DFT results

We ran r2SCAN meta-GGA on the (11-20) surface of MgCd2SeTe2 (P3m1) (4.5 Å film) and found that its computed minimum vertical band gap is 2.746 eV.
We ran HSE06@PBE on rock-salt barium selenide (Fm3̄m, cubic) and found that its computed minimum vertical band gap is 2.977 eV. In experiments on it, the smallest direct gap is 3.66 eV (NaCl type, single crystal, 2 K, direct gap at X point).
We ran DFT-LDA on the (11-20) surface of InGaSb2 (P3m1) (4.4 Å film) and found that its computed minimum vertical band gap is 1.276 eV. Measurements on bulk Ga0.5In0.5Sb (alloy, F-43m) find a band gap of 0.34 eV.
When the (112̄0) surface plane of trigonal zinc silicon nitride (ZnSiN₂) (P3m1, trigonal) (thickness t = 6.1 Å) is calculated with HSE06@PBE, the computed minimum vertical band gap is 2.738 eV.
We ran LDA+SOC on a sheet of trigonal TiAsI (P3m1, trigonal) (thickness of 2 layers) (remark: doubtful: the gap is so narrow that the bands may be crossed or inverted) and found that its computed minimum vertical band gap is 0.035 eV.
We ran GGA-PBE on the (112̄0) surface plane of rhombohedral BeGeAs₂ (R3m, rhombohedral) (thickness t = 7.7 Å) and found that its computed minimum vertical band gap is 0.632 eV.
We ran HSE06@PBE on the (100) surface plane of monoclinic Na₄ZrCO₆ (C2, monoclinic) (thickness t = 9.3 Å) and found that its computed minimum vertical band gap is 4.524 eV.
We ran PBEsol+D3(BJ) on corundum-type In2O3 (R-3c) and found that its computed minimum vertical band gap is 0.903 eV. Experimentally, In2O3 (bixbyite, Ia-3) has a band gap of 2.9 eV.
We ran HSE06@PBE on the (110) surface plane of orthorhombic disilicon dinitride oxide (Si₂N₂O) (Cmc2₁, orthorhombic) (thickness t = 4.7 Å) and found that its computed minimum vertical band gap is 5.060 eV.
We ran HSE06@PBE on the (100) surface plane of tetragonal Ga₂AlP₃ (I4̄m2, tetragonal) (thickness t = 3.9 Å) and found that its computed minimum vertical band gap is 2.914 eV.
We ran GGA-PBE on rhombohedral B₂NP (R3m, rhombohedral) and found that its computed minimum vertical band gap is 1.470 eV.
When trigonal potassium aluminum molybdate (KAlMo₂O₈) (P3̄m1, trigonal) is calculated with HSE06@PBE, the computed minimum vertical band gap is 5.790 eV.
When the (100) surface of ZrO2 (Pca21) (8.0 Å film) is calculated with GGA-PBE, the computed minimum vertical band gap is 3.728 eV. Measurements on bulk ZrO2 (monoclinic, P21/c) find a smallest direct gap of 5.3 eV (electron energy loss spectroscopy).
When the (101̄0) surface plane of wurtzite boron phosphide (P6₃mc, hexagonal) (thickness t = 5.5 Å) is calculated with HSE06@PBE, the computed minimum vertical band gap is 2.511 eV. When BP (F-43m) is measured, the smallest direct gap is 4.25 eV (film, photo- and electroreflectance).
When a sheet of monoclinic ScBi₂SbTe₆ (Cm, monoclinic) (1-layer slab) is calculated with HSE06 hybrid DFT, the computed minimum vertical band gap is 1.858 eV.
We ran HSE06 hybrid DFT on the (100) surface plane of tetragonal GeSc₂Te₄ (I4̄m2, tetragonal) (thickness t = 8.7 Å) and found that its computed minimum vertical band gap is 1.146 eV.
When a sheet of hexagonal InGaSe₂ (P6₃mc, hexagonal) (thickness of 2 layers) is calculated with optB88-vdW, the computed minimum vertical band gap is 1.084 eV.
We ran HSE06@PBE on a (10-10) film of zinc oxide (ZnO) (slab thickness of about 14 Å) and found that its computed minimum vertical band gap is 2.464 eV.
We ran revPBE on the (100) surface plane of orthorhombic B₃As₂Sb (Imm2, orthorhombic) (thickness t = 3.5 Å) and found that its computed minimum vertical band gap is 1.371 eV.
When SmSI-type hafnium nitride chloride is calculated with GGA-PBEsol, the computed minimum vertical band gap is 2.502 eV. In experiments on HfNCl (R-3m), the smallest direct gap is 4.0 eV (powder, optical spectroscopy).
When the (110) surface plane of zinc-blende aluminum nitride (thickness t = 10.8 Å) is calculated with HSE06@PBE, the computed minimum vertical band gap is 4.106 eV. Experiment gives AlN (F-43m) a smallest direct gap of 5.93 eV (film, spectroscopic ellipsometry).
We ran HSE06 hybrid DFT on the (101̄0) surface plane of trigonal Ge₃Sn (P3̄m1, trigonal) (7.2 Å film with H-terminated surfaces) and found that its computed minimum vertical band gap is 1.328 eV.
We ran DFT-LDA on orthorhombic ZrTi₃O₈ (Cmmm, orthorhombic) and found that its computed minimum vertical band gap is 2.098 eV.
When the (0001) surface of InCu3O2 (R-3m) (9.8 Å film) is calculated with GGA-PBE, the computed minimum vertical band gap is 0.241 eV.